DFT-r2SCAN predicts that LiBiTi2O6 (R3) (-2% biaxial strain in the (0001) plane) has an energy difference ΔE with respect to the unstrained lattice of 8.186 meV per atom and a ⟨σ_∥⟩ (tension positive) of -5.860 GPa.

PET-OMat-S (machine-learned potential) predicts that InGaAlP3 (P3m1) has a C44 of 35.30 GPa.

DFT (LDA) gives MgAl2 (P-3m1) an electronic DOS in a window of about ±0.2 eV centered on the Fermi energy of 0.359 states/eV per atom and an average Fermi velocity of 11.64 10⁵ m/s.

MACE-MPA-0+D3(BJ) (machine-learned potential) gives AgAl5Se8 (F-43m) a lowest optical-branch frequency at the BZ center (negative for an imaginary mode) of 64.31 cm^-1.

DFT (LDA) gives SnGeS2 (Pmc21) an electron effective mass of 0.32 m0.

AM05 gives Sr6SiGeO2 (Imm2) a calculated electronic band gap of 0.18 eV.

DFT-PBEsol predicts that Co3NiSi4 (R3) (+2% biaxial strain in the (11-20) plane) has an electronic DOS in a window of about ±0.2 eV centered on the Fermi energy of 0.406 states/eV per atom and a ⟨σ_∥⟩ (tension positive) of 7.874 GPa.

DFT-PBE predicts that WTiSi2 (P-6m2) has a C13 of 147.8 GPa, a C33 of 322.7 GPa, a C44 of 135.4 GPa, an isotropic Poisson ratio (VRH) of 0.293, a longitudinal wave velocity of the polycrystalline aggregate of 5.909 km/s and a speed of sound (shear waves, polycrystal) of 3.200 km/s.

In experiments on Cs6OCl4 (R-3c), the volume is 38.18 Å³/atom (diffraction). DFT-PBE gives Cs6OCl4 (R-3c) a volume of 41.0 Å3/atom.

rev-vdW-DF2 gives Ge2Au2Te5 (P-3m1) a volume of 25.7 Å3/atom.

Experiment gives LiCoO2 (R-3m) a volume of 8.04 Å³/atom (298 K, diffraction). DFT-r2SCAN gives layered lithium cobalt oxide a volume of 8.1 Å3/atom.

PBE+D3(BJ) predicts that ZrTiS4 (P-6m2) has a volume of 20.0 Å3/atom.

SCAN predicts that LaSnAlTiO6 (F-43m) (-1% uniaxial strain along [111]) (remark: doubtful) has an orientationally averaged effective hole mass (harmonic average) of 0.930 m0.

DFT-PBEsol predicts that Ti2CN (R-3m) has an electronic DOS in a window of about ±0.2 eV centered on the Fermi energy of 0.337 states/eV per atom and an average Fermi velocity of 5.920 10⁵ m/s.

DFT (LDA) gives MgZn (R-3m) (remark: doubtful: it includes the strain energy of another functional's geometry) an energy difference ΔE with respect to the P63/mmc phase of 108.5 meV per atom.

PET-OMat-S (machine-learned potential) predicts that zinc blende SiSn (remark: without LO-TO splitting) has a maximum zone-center phonon frequency (no LO-TO splitting) of 337 cm^-1.

DFT-r2SCAN gives spinel CoNi2S4 an electronic DOS in a window of about ±0.4 eV centered on the Fermi energy of 0.479 states/eV per atom.

As measured, FeSi (P213) has a formation enthalpy of -19.2 kcal/mol (298 K, listed as formation energy). DFT-PBEsol gives iron monosilicide (FeSi) (P63/mmc) (started as NiAs type) a formation energy from the elements of -0.46 eV per atom.

DFT-PBEsol gives HfZrCrN3 (P3m1) (-0.75% uniaxial strain along [1-100]) a calculated electronic band gap of 0.00 eV.

rSCAN gives MoGe2 (Pnma) (remark: doubtful: it includes the strain energy of another functional's geometry) a formation energy from the elements of -0.17 eV per atom.

DFT-PBEsol predicts that Mg2PCl (P-6m2) has a calculated electronic band gap of 1.15 eV.

DFT (LDA) predicts that ReSTe (R3m) has a formation energy from the elements of -0.11 eV per atom.

HSE06@PBE predicts that Sr2SnZrO6 (Fm-3m) has a calculated electronic band gap of 5.90 eV.

DFT-PBEsol predicts that BiSb3SeTe5 (Imm2) (+1.5% biaxial strain in the (001) plane) has a calculated electronic band gap of 0.00 eV.

optB88-vdW gives Li3NbS4 (P-43m) (+0.75% biaxial strain in the (001) plane) a lowest optical-branch frequency at the BZ center (negative for an imaginary mode) of 97.01 cm^-1.

DFT-PBEsol gives InGaAlN3 (Cc) (-1.2% biaxial strain in the (100) plane) an energy difference ΔE with respect to the unstrained lattice of 3.961 meV per atom and a ⟨σ_∥⟩ (tension positive) of -3.982 GPa.

DFT-PBEsol gives BaCaTi2O6 (Pm) a length of lattice vector a of 3.887 Å, a lattice constant b of 5.568 Å, a length of lattice vector c of 5.620 Å, a crystal density of 5.040 g/cm3, a mean NN distance of 2.023 Å and a conventional-cell β of 90.03 deg.

LAK predicts that GaPNSb (P3m1) has an electronic DOS in a window of about ±0.2 eV centered on the Fermi energy of 0.228 states/eV per atom and an average Fermi velocity of 13.09 10⁵ m/s.

PBE+U gives ZnV2O4 (I41/a) a length of lattice vector a of 6.091 Å and a length of lattice vector c of 8.485 Å.

As measured, unstrained NiO (rhombohedral, R-3m) has an ordered moment of 2 μB (for Ni, neutron diffraction). DFT (LDA) predicts that nickel oxide (NiO) (R-3m) (+2.4% uniaxial strain along [0001], other dimensions held) has a largest atomic spin magnetic moment of 1.177 μB.

DFT-HSE06 gives Rb2PbCdBr6 (P4/mmm) (at 1.5 GPa) a calculated minimum direct band gap of 2.523 eV.

PBE+D3(BJ) predicts that Al2SbAs (P-4m2) has a bulk elastic modulus of 62 GPa.